Formula  Space group  Case  Method  Remark  Result  measured
ordered Hf1.5Ti0.5Pd  P4mm  (001) plane strained biaxially by -2.4%, remaining dimensions unchanged  r2SCAN meta-GGA  -  density of states within about 0.2 eV of the Fermi level 0.614 states/eV per atom; energy relative to the unstrained cell 22.28 meV/atom; mean in-plane stress, positive in tension -8.535 GPa  -
Hg2Zn2Se3Te  R3m  -  PET-OMAD-S (machine-learned potential)  -  elastic constant C44 15.80 GPa; Poisson's ratio (Hill average) 0.344; longitudinal speed of sound in a polycrystal 3.322 km/s; transverse speed of sound in a polycrystal 1.621 km/s; elastic Debye temperature 180.8 K  -
Sn2GeSiO8  C2/m  -  mBJ  -  electron effective mass 0.32 m_e  -
barium cadmium fluoride (BaCd2F6)  Immm  -  r2SCAN+rVV10  -  formation energy -3.03 eV/atom  -
SnSTe  P63mc  +1% uniaxial strain along [1-100]  r2SCAN+D3(BJ)  -  lowest optical phonon at the zone centre (negative if imaginary) 24.66 cm⁻¹  -
cadmium bismuth hafnium oxide (CdBi2HfO6)  R3  constrained to the MgBi2HfO6 lattice  r2SCAN meta-GGA  -  mean distance to the nearest neighbour 2.121 Å; mean distance from the Cd site to its 6 nearest neighbours 2.259 Å  -
ZrWMo2Si8  P4/mmm  -  HSE06 hybrid DFT  -  bulk modulus 200 GPa  -
AlNiCu2  Pmm2  on the lattice of IrNiCu2  DFT-LDA  -  density of states within about 0.2 eV of the Fermi level 0.415 states/eV per atom; mean Fermi velocity 5.788 10⁵ m/s  -
ordered Mg0.5Zn0.5S  R3m  -3% biaxial strain parallel to (0001)  AM05  -  energy relative to the unstrained cell 15.69 meV/atom; mean in-plane stress, positive in tension -4.007 GPa  -
TiCu3 intermetallic  Pm-3m  -  DFT (PBEsol)  -  density of states within about 0.4 eV of the Fermi level 1.344 states/eV per atom; spin polarisation near the Fermi level 13.52 %; highest zone-centre vibration of the computed cell 250.6 cm⁻¹; largest spin moment on one atom 0.544 μB  -
Na3Sr3P2Sb  P-62m  -  r2SCAN meta-GGA  -  calculated band gap 1.38 eV  -
NiCu3In2 intermetallic  P-3m1  +1.2% biaxial strain parallel to (10-10)  r2SCAN meta-GGA  -  lowest optical phonon at the zone centre (negative if imaginary) 75.36 cm⁻¹  -
vanadium titanium carbide (V3TiC4)  Cmmm  -  MACE-MPA-0 (machine-learned potential)  -  volume 9.2 Å³/atom  -
CuInGe2O6  R3  -  r2SCAN+rVV10  -  volume 10.0 Å³/atom  -
InGaSb2  R3m  -  SCAN  -  density of states within about 0.2 eV of the Fermi level 0.037 states/eV per atom  -
SnRuGe  F-43m  -  r2SCAN meta-GGA  -  formation energy 0.05 eV/atom  -
Ag2Ga2SeSTe2  C2  -  PBE0+SOC  without LO-TO splitting  highest zone-center phonon 325 cm-1  -
cobalt selenide (CoSe)  P6_3/mmc  -  r2SCAN meta-GGA  -  volume 14.4 Å³/atom  volume = 15.12 Å³/atom (diffraction)
Ta2Cu3IrAl2 intermetallic  P4mm  -  MACE-MPA-0 (machine-learned potential)  without LO-TO splitting  highest zone-center phonon 289 cm-1  -
Nb2CSb MAX phase  -  -  DFT (PBEsol)  -  bulk modulus 190 GPa  -
barium magnesium arsenide (Ba2MgAs2)  Cmc2_1  -  DFT (PBEsol)  -  electron effective mass 0.40 m_e  -
Y2Ge2O7  C2/m  -  r2SCAN meta-GGA  without LO-TO splitting  highest zone-center phonon 964 cm-1  -
potassium titanium hydride (K2TiH6)  P-62m  -  DFT-LDA  doubtful: it includes the strain energy of another functional's geometry  formation energy -0.43 eV/atom  -
ordered In0.5Al0.5Ge  P4/mmm  -  DFT (PBEsol)  -  density 5.963 g/cm³; mean distance to the nearest neighbour 2.875 Å; lattice constant a 3.360 Å; lattice constant c 7.079 Å; mean distance from the Ge site to its 13 nearest neighbours 3.085 Å  -